Simulation summary

crystal; symmetry; case; observed; method; theoretical minimum direct band gap [eV]
InGaN2; P3m1; under an applied pressure of 6 GPa; In0.5Ga0.5N (alloy, wurtzite, P63mc): band gap = 1.75 eV (film, 295 K, optical absorption); GW (G₀W₀@PBE); 0.993